Computed values

GeSi7 (R3), -3% biaxial strain in the (0001) plane; GGA-PBEsol; electronic DOS in a window of about ±0.2 eV centered on the Fermi energy 0.153 states/eV per atom; mean in-plane normal stress in the tension-positive convention -5.904 GPa
wurtzite BP; LDA; incompressibility 177 GPa; vs experiment: BP (cubic zinc-blende, F-43m): bulk modulus = 179 GPa (single crystal, 300 K, single-crystal synchrotron XRD in diamond anvil cell)
InSbTe3 (Cc), on the lattice of BiSbTe3; GGA-PBE; computed min. direct gap 0.703 eV
Hg₆SSe₅ (P3m1, trigonal), at the lattice parameters of Cd₆SSe₅; PET-MAD-S 1.6 (machine-learned potential); stiffness matrix element C44 10.45 GPa; Poisson's ratio (Voigt–Reuss–Hill average) 0.395; polycrystalline longitudinal elastic wave velocity vl 3.016 km s⁻¹; vt (polycrystal) 1.256 km s⁻¹; Debye temperature ΘD from the average sound velocity 139.0 K
TiW₅N₆ (P3̄1m, trigonal); GGA-PBE; computed energy gap 0.00 eV
Cs₂PbCdBr₆ (Pmm2, orthorhombic), [010] axis strained by +2.4%, remaining dimensions unchanged; LDA; average nearest-neighbor distance ⟨dNN⟩ 2.962 Å; minimum first-shell distance around Pb 2.805 Å; d_max from Pb to its first coordination shell 2.986 Å
LaCu₂Si (R3̄m, rhombohedral); PW91; mean atomic volume 18.8 A^3/atom
ZrN (P63/mmc); GGA-PBEsol; calculated density 6.356 g/cm3; length of lattice vector a 3.738 Å; cell parameter along the c axis 4.544 Å; vs experiment: ZrN (Fm-3m): density = 7.18 g/cm³
CdSc₂O₄ (Fd3̄m, cubic); MACE-MPA-0 (machine-learned potential) (remark: without LO-TO splitting); maximum zone-center phonon frequency (no LO-TO splitting) 601 cm⁻¹
SnCd4SeTe4 (Cm), on the lattice of SnGe4SeTe4; LDA; electronic DOS in a window of about ±0.2 eV centered on the Fermi energy 0.174 states/eV per atom
SnO (Pmn2₁, orthorhombic), +2% uniaxial strain parallel to [001]; PET-OMAD-S+D3(BJ) (machine-learned potential) (remark: doubtful: it relaxed to a cell whose proportions differ from the given one's by over 8%); strain energy 0.658 meV per atom; stress along the uniaxial loading direction (positive for tension) 0.588 GPa
PdCo (R3̄m, rhombohedral), biaxially strained by -2.25% in the (0001) plane; r²SCAN (remark: not the ground state); net magnetic moment μ 0.00 Bohr magnetons per atom; vs experiment: unstrained PdCo (Fm-3m): saturation moment per atom = 1.16 μB (extrapolated to 0 K and infinite field, magnetic induction)